Simulation summary

orthorhombic Ta2Ru3Co3 (Pmmm)
functional: r2SCAN+rVV10
remark: doubtful: it includes the strain energy of another functional's geometry
formation energy: -0.11 eV/atom

orthorhombic HfSn3Se8 (Cmmm)
functional: PBEsol
formation energy: -0.35 eV/atom

hexagonal Ca2SiO4 (dicalcium silicate) (P63mc)
functional: PBEsol
formation energy: -2.94 eV/atom
measured: Ca2SiO4 (P21/c): formation enthalpy = -2308 kJ/mol (powder, 298 K, high-temperature oxide melt solution calorimetry)

hexagonal Na6PBi (P-6m2)
functional: r2SCAN+D3(BJ)
remark: doubtful: it includes the strain energy of another functional's geometry
formation energy: -0.48 eV/atom

orthorhombic HfMoN2 (Imm2)
functional: r2SCAN
remark: doubtful: it includes the strain energy of another functional's geometry
formation energy: -1.11 eV/atom

rhombohedral LaYSc2O6 (R32)
functional: SevenNet-l3i5+D3(BJ) (machine-learned potential)
formation energy: -3.57 eV/atom

tetragonal HfO2 (hafnium oxide) (P42/nmc)
functional: revPBE
remark: doubtful: it includes the strain energy of another functional's geometry
formation energy: -3.26 eV/atom
measured: HfO2 (phase not stated): formation enthalpy = -1094 kJ/mol

Fe3GaBi (R-3m)
functional: PBEsol
remark: doubtful: it includes the strain energy of another functional's geometry
formation energy: 0.09 eV/atom

TiMo2CN2 (P-3m1)
functional: PET-OMat-S (machine-learned potential)
formation energy: -0.60 eV/atom

orthorhombic GeSiO4 (Imm2)
functional: PBEsol
formation energy: -2.22 eV/atom

orthorhombic Pb2ZnV2O8 (Cmce)
functional: PBE+U
formation energy: -2.00 eV/atom

AuAlS2 (P63/mmc)
functional: PBE
formation energy: -0.73 eV/atom